First-principles data

1. NaScAs$_2$O$_7$ (C2, monoclinic): hybrid DFT (HSE06) lattice constant a 6.977 Å, lattice constant b 8.789 Å, lattice constant c 4.848 Å, density 3.768 g/cm³, mean distance to the nearest neighbour 1.770 Å, β of the conventional cell 102.1 °; vs measured: a = 6.959, b = 8.712, c = 4.817 Å (single crystal, 293 K, single-crystal X-ray diffraction, on the paper's own axes)